| formula | symmetry | case | method | remark | magnetic moment [Bohr magnetons per atom] | experiment |
|---|---|---|---|---|---|---|
| tetragonal Mg3 Mn1 Te4 | P-4m2, #115 | +1.5% isotropic strain within the (001) plane | DFT (PBE) | - | 0.00 | - |
| tetragonal Ba1 Co1 Cu1 O5 Y1 | P4mm, #99 | - | DFT (PBEsol) | doubtful | 0.02 | - |
| hexagonal B2 Mn1 | P6/mmm, #191 | -0.8% isotropic strain within the (0001) plane | DFT (PBEsol) | - | 0.00 | unstrained B2 Mn1 (AlB2 type, P6/mmm): saturation moment per atom 0.0633 μB |
| cubic Mn2 O7 Y2 | Fd-3m, #227 | - | HSE03 | - | 0.55 | saturation moment per atom 0.4818 μB (powder, 5 K, magnetization versus field) |
| HfZr2VN4 | Pmm2 | on the lattice of HfZr2TiN4 | rSCAN | - | 0.26 | - |
| tetragonal BiFeO3 | - | - | DFT (PBEsol) | not the ground state | 0.94 | BiFeO3 (perovskite): saturation moment per atom 0.01 μB (in a saturating field, 5 K, weak ferromagnetism of canted antiferromagnet, epitaxial film, SQUID magnetometry) |
| tetragonal Cr6 Si2 Y3 | I-42m, #121 | - | DFT (PBE) | - | 0.00 | - |
| hexagonal Al1 Cr1 N2 Ti4 | P-6m2, #187 | under uniaxial strain of +1% in the [0001] direction, other dimensions fixed | WC | - | 0.31 | - |
| hexagonal Ga9 Gd1 Ni2 | P6/mmm, #191 | - | PBE+U | - | 0.63 | - |
| rutile-type CoF2 | - | - | PBEsol+U | - | 1.00 | - |
| tetragonal Ag1 As2 Ca1 Co1 | I-4m2, #119 | -0.5% isotropic strain within the (001) plane | AM05 | - | 0.00 | - |
| orthorhombic F4 Mn1 Ni1 | Cmmm, #65 | uniaxial [100] strain of -1.6% | DFT (PBEsol) | - | 0.50 | - |